DFT results

We ran GGA-PBEsol on TiNbGe2Si2 (space group F222) (-1% uniaxial strain along [010]) and found that its lattice parameter a is 4.892 angstrom, its length of lattice vector b is 8.345 angstrom, its c-axis lattice parameter is 8.679 angstrom, its density is 6.416 g/cm3, its mean NN distance is 2.573 angstrom and its min. Ge–1NN distance is 2.560 angstrom.

When NiPdGe2 (space group P2_1/m, no. 11) (uniaxial strain ε = -2.25% along [010]) is calculated with GGA-PBEsol, the density of states within about 0.2 eV of the Fermi energy is 0.355 states/eV per atom and the uniaxial stress (+ tensile, − compressive) is -1.506 GPa.

When Pb2SeTe (space group R-3m) (-0.5% biaxial strain in the (0001) plane) is calculated with PET-OMat-S (machine-learned potential), the lowest ω_opt(Γ) (< 0 if imaginary) is 19.83 1/cm.

We ran PET-OMat-S (machine-learned potential) on Ti2V2Si3Pd (space group Pmmm) (remark: without LO-TO splitting) and found that its highest Γ-point phonon frequency is 390 1/cm.

When GaBNAs (space group P3m1) is calculated with LDA, the cell volume per atom is 13.7 Å3/atom.

We ran r²SCAN on SrMnO3 (space group P63/mmc) and found that its net magnetization is 0.60 Bohr magnetons per atom.

When S (space group P3_221, no. 154) is calculated with SevenNet-0 (machine-learned potential) (remark: doubtful: it relaxed to a cell whose proportions differ from the given one's by over 8%), the cell volume per atom is 32.0 Å3/atom. In experiments on S (Fddd), the volume is 25.76 Å³/atom (298 K, diffraction).

We ran GFN1-xTB (tight binding) on MnP-type NiSi (remark: doubtful: it relaxed to a cell whose proportions differ from the given one's by over 8%) and found that its cell volume per atom is 13.9 Å3/atom. In experiments on it, the volume is 12.10 Å³/atom (diffraction).